{"compound": "Zn3In2Se6", "space_group": "R3", "method": "r2SCAN+rVV10 shifted to the HSE06 gap", "index of refraction at 589 nm for light polarized perpendicular to the c-axis": 2.87, "nc(589 nm)": 2.81}
{"compound": "Ti2N2F", "space_group": "I4/mmm", "method": "DFT-r2SCAN", "PDOS(EF) of titanium 3d orbitals per eV per atom of Ti": 0.83, "PDOS(EF) of nitrogen 2p orbitals per eV per atom of N": 0.10, "PDOS(EF) of fluorine 2p orbitals per eV per atom of F": 0.047}
{"compound": "TiIrPdCu", "space_group": "F-43m", "method": "DFT-r2SCAN", "calculated bandgap [eV]": 0.0}
{"compound": "Rb4SrF6", "space_group": "R-3c", "method": "DFT-r2SCAN", "avg. Bader vol. (Rb) [Å^3]": 26.4, "avg. Bader vol. (Sr) [Å^3]": 15.8, "avg. Bader vol. (F) [Å^3]": 18.1}
{"compound": "RbAuC2", "space_group": "P4/mmm", "method": "DFT-r2SCAN", "atomic volume [A^3/atom]": 26}
{"compound": "Rb2CaCeO4", "space_group": "P2/m", "method": "DFT-r2SCAN", "elastic tensor component C44 [GPa]": 31.1, "elastic tensor component C55 [GPa]": 28.0, "elastic tensor component C66 [GPa]": 49.1, "elastic tensor component C15 [GPa]": -4.6, "elastic tensor component C25 [GPa]": 4.2, "elastic tensor component C35 [GPa]": -1.6}
{"compound": "CeAgOTe", "space_group": "P4/nmm", "method": "DFT-HSE06", "calculated smallest direct gap [eV]": 2.37}
{"compound": "PbCH5SBr3", "space_group": "Pm", "method": "DFT-r2SCAN", "average Pb Bader charge [e]": 1.21, "average C Bader charge [e]": -0.16, "average H Bader charge [e]": 0.12, "average S Bader charge [e]": 0.31, "average Br Bader charge [e]": -0.65}
{"compound": "Ba2La2NiW2O12", "space_group": "R-3m", "method": "r2SCAN+U", "magnetic moment on the nickel atom [Bohr magnetons]": 1.70, "measured": "Ba2La2NiW2O12 (R-3): ordered moment = 1.94 μB (for Ni, 1.7 K, neutron powder diffraction)"}
{"compound": "SnVO(PO4)", "space_group": "P-1", "method": "r2SCAN+U shifted to the HSE06 gap", "calculated energy difference ΔE (absorption onset minus band gap) [eV]": 0.10, "photon energy hν at the 10 per micron onset of direct absorption [eV]": 3.64, "optical absorption coefficient for vertical transitions at a wavelength of 589 nm [per μm]": 0.00, "ideal solar cell efficiency η (thickness L = 0.5 μm, direct absorption) [%]": 12.5}
{"compound": "TbBrCl2", "space_group": "C2/m", "method": "r2SCAN+rVV10 shifted to the HSE06 gap", "n (λ = 589 nm, E at 16° to c)": 1.79, "589 nm refractive index along an indicatrix axis inclined at 35° to a": 1.82, "index of refraction for b-polarized light (589 nm)": 1.84}
{"compound": "Y6RuO12", "space_group": "R-3", "method": "DFT-HSE06", "CBM effective mass [m_0]": 3.90}
{"compound": "CsPuBr5", "space_group": "P-1", "method": "r2SCAN+rVV10 shifted to the HSE06 gap", "589 nm refractive index along an indicatrix axis inclined at 41° to a": 2.11, "n (λ = 589 nm, E at 41° to c)": 2.14, "refractive index at 589 nm for light polarized at 6° to b": 2.32}
{"compound": "BaAl2Sb2O7", "space_group": "R32", "method": "DFT-HSE06", "calculated smallest direct gap [eV]": 4.75, "calculated energy gap including spin-orbit interaction [eV]": 4.43, "calculated Eg^dir (with SOC) [eV]": 4.73}
{"compound": "Ti2VTe4", "space_group": "C2/m", "method": "r2SCAN+rVV10", "E_form [eV atom⁻¹]": -0.8}
{"compound": "CaPdAs", "space_group": "Pnma", "method": "DFT-r2SCAN", "bare Drude plasma energy [eV]": 3.71, "minimum unscreened ħω_p over polarizations [eV]": 2.77, "lowest volume plasmon energy Ep [eV]": 1.87, "spectral width of the transmission window above the plasmon [eV]": 0.00, "solar absorptance of an opaque sample [%]": 54, "daylight transmittance of a 10 nm film [%]": 61}
{"compound": "Na4U3NpN8", "space_group": "R-3m", "method": "DFT-r2SCAN", "Js [T]": 0.24}
{"compound": "Sr6ZnIn5", "space_group": "Cmmm", "method": "DFT-r2SCAN", "elastic tensor component C11 [GPa]": 63.3, "elastic tensor component C12 [GPa]": 4.2, "elastic tensor component C13 [GPa]": 23.0, "elastic tensor component C22 [GPa]": 65.0, "elastic tensor component C23 [GPa]": 22.1, "elastic tensor component C33 [GPa]": 46.7}
{"compound": "CaSn4Te5", "space_group": "Immm", "method": "r2SCAN+rVV10", "average Ca Bader charge [e]": 1.45, "average Sn Bader charge [e]": 0.71, "average Te Bader charge [e]": -0.86}
{"compound": "TaAsO4", "space_group": "P-1", "method": "DFT-r2SCAN", "avg. Bader vol. (Ta) [Å^3]": 9.4, "avg. Bader vol. (As) [Å^3]": 15.1, "avg. Bader vol. (O) [Å^3]": 14.3}
{"compound": "CdPuO4", "space_group": "Cmmm", "method": "r2SCAN shifted to the HSE06 gap", "RI at 589 nm (along a)": 2.46, "index of refraction for b-polarized light (589 nm)": 2.10, "nc(589 nm)": 4.10}
{"compound": "Y2Ni3P4", "space_group": "P-4m2", "method": "DFT-r2SCAN", "ε1 at 633 nm": 2.4, "imaginary permittivity ε″ at 633 nm": 14}
{"compound": "KYRuH6", "space_group": "F-43m", "method": "DFT-r2SCAN", "atomic volume [A^3/atom]": 11}
{"compound": "RbPbAsO4", "space_group": "P21/m", "method": "r2SCAN with spin–orbit coupling", "r2SCAN Eg w/ SOC [eV]": 3.71}